Q: What does HSE give for Ga2Al2P3As (space group No. 156) (cell parameters taken from In2Al2P3As)?
A: The computed direct band gap is 1.829 eV.

Task: estimate the PBE0@PBE result for ZnO (+1.5% (0001) biaxial strain).
Answer: computed direct band gap 3.326 eV
As measured, unstrained ZnO (P63mc) has a band gap of 3.37 eV (powder, 10 K, photoluminescence).

Task: estimate the AM05 result for B4 MgS.
Answer: computed direct band gap 3.384 eV

Task: estimate the LAK result for AgNO3 (space group No. 167).
Answer: computed direct band gap 2.225 eV

Task: estimate the GW (G0W0 from PBEsol) result for CdTe (at a pressure of 3 GPa).
Answer: computed direct band gap 1.625 eV
When CdTe (F-43m) is measured, the band gap is 1.4 eV (p-type electrode).

Q: What does HSE06@PBE give for antifluorite Li2Se (space group No. 225)?
A: The computed direct band gap is 4.403 eV.

Q: What does GLLB-SC give for CaMg2Bi2 (space group No. 164) (at a pressure of 2 GPa)?
A: The computed direct band gap is 1.629 eV.

Task: estimate the GGA-PBEsol result for ZrSiC2 (space group No. 156) (biaxially strained by -4.5% in the (0001) plane, cell otherwise fixed).
Answer: computed direct band gap 0.207 eV

Task: estimate the GGA-PBEsol result for BaS3 (space group P-421m).
Answer: computed direct band gap 1.375 eV
Measurements on BaS3 (P-421m) find an optical gap of 2.6 eV (give or take 0.1, at room temperature, from a Tauc plot of transmittance, on a polycrystalline film).

Task: estimate the GW (G0W0 from PBE) result for wurtzite BN (at a pressure of 9 GPa).
Answer: computed direct band gap 10.38 eV
In the lab, BN (hexagonal (layered), P63/mmc) shows a smallest direct gap of 6.42 eV (film, 300 K, photocurrent excitation spectroscopy).

Task: estimate the GW (G0W0 from PBE) result for low quartz (SiO2) (+1.5% (0001) biaxial strain).
Answer: computed direct band gap 9.135 eV
Experimentally, unstrained SiO2 (P42/mnm) has an optical gap of 8.75 eV (single crystal, 290 K, optical absorption threshold).

Task: estimate the HSE06@PBE result for rock salt MgSe.
Answer: computed direct band gap 3.609 eV
Experiment gives MgSe (zincblende, F-43m) a band gap of 4.0 eV.

Task: estimate the HSE result for MgTe (space group No. 216).
Answer: computed direct band gap 3.251 eV
When it is measured, the band gap is 3.5 eV (quoted in the Experimental column of Table 1).

Q: What does GGA-PBEsol give for ZnTe (-0.5% (111) biaxial strain)?
A: The computed direct band gap is 1.275 eV.
Experiment gives unstrained ZnTe (F-43m) a band gap of 2.39 eV (2 K).

Task: estimate the HSE result for B2NAs (space group No. 115) (+1.5% strain applied along the [110] axis).
Answer: computed direct band gap 0.696 eV

Task: estimate the TASK result for half-Heusler TiPdGe (at a pressure of 20 GPa).
Answer: computed direct band gap 1.993 eV

Q: What does HSE give for Rb2Sb2Al2O7 (space group No. 164) (cell parameters taken from K2Sb2Al2O7)?
A: The computed direct band gap is 4.730 eV.

Task: estimate the GW (G0W0 from PBE) result for hexagonal Na3Sb (space group No. 194) (+2% (0001) biaxial strain).
Answer: computed direct band gap 0.858 eV
When Na3Sb (hexagonal, Na3As type, P63/mmc) is measured, the band gap is 1.1 eV (n-type).

Q: What does GGA-PBEsol give for zinc-blende CdS (space group F-43m) (+1.5% biaxial strain in the (110) plane)?
A: The computed direct band gap is 0.902 eV.
In experiments on unstrained CdS (zincblende, F-43m), the band gap is 2.53 eV (300 K, direct).

Q: What does WC give for half-Heusler TiNiSn (space group F-43m)?
A: The computed direct band gap is 1.207 eV.

Q: What does GW (G0W0 from PBE) give for β-Li3N (space group P63/mmc)?
A: The computed direct band gap is 3.166 eV.

Q: What does rSCAN give for matlockite-type BaFBr (space group No. 129)?
A: The computed direct band gap is 5.306 eV.
As measured, it has a band gap of 8.3 eV (excitation spectrum threshold).

Q: What does HSE06@PBE give for ordered Mg0.5Zn0.5O (space group No. 160)?
A: The computed direct band gap is 3.466 eV.
Experiment gives Mg0.5Zn0.5O (alloy, P63mc) a band gap of 4.5 eV (film).

Task: estimate the LDA (VWN) result for 2H-SnS2 (space group No. 164) (+0.5% (0001) biaxial strain).
Answer: computed direct band gap 1.317 eV
Experimentally, unstrained SnS2 (P-3m1) has a smallest direct gap of 2.88 eV (optical measurement).

Q: What does GLLB-SC give for anatase HfO2?
A: The computed direct band gap is 7.841 eV.
When HfO2 (phase not stated) is measured, the smallest direct gap is 5.9 eV.

Task: estimate the DFT-LDA result for TlSe-type TlInSe2.
Answer: computed direct band gap 0.166 eV
Experiment gives TlInSe2 (I4/mcm) a smallest direct gap of 1.36 eV (TlSe type, single crystal, forbidden direct transition fit, optical absorption).

Task: estimate the GGA-PBE result for Mg3NF3 (space group Pm-3m).
Answer: computed direct band gap 3.494 eV

Task: estimate the GW (G0W0 from PBE) result for GaAl2N3 (space group No. 156) (-3% (0001) biaxial strain).
Answer: computed direct band gap 4.541 eV
Experiment gives GaAl2N3 (alloy, P63mc) a band gap of 4.87 eV (film, optical transmittance and reflectance).

Q: What does HSE06@PBE give for ZnSiN2 (space group No. 166) (+2% (11-20) biaxial strain)?
A: The computed direct band gap is 3.970 eV.

Q: What does GW (G0W0 from PBE) give for β-SiC (+1% (001) biaxial strain)?
A: The computed direct band gap is 5.560 eV.
In the lab, unstrained SiC (3C, F-43m) shows a smallest direct gap of 5.8 eV (X5v-X1c critical point transition, assigned with band calculation, reflectivity).

Task: estimate the GGA-PBEsol result for GaP.
Answer: computed direct band gap 1.787 eV
Measurements on it find a smallest direct gap of 2.78 eV (E0 end point of the alloy series).

Q: What does GGA-PBEsol give for ZnAl2O4 spinel (at a pressure of 6 GPa)?
A: The computed direct band gap is 4.190 eV.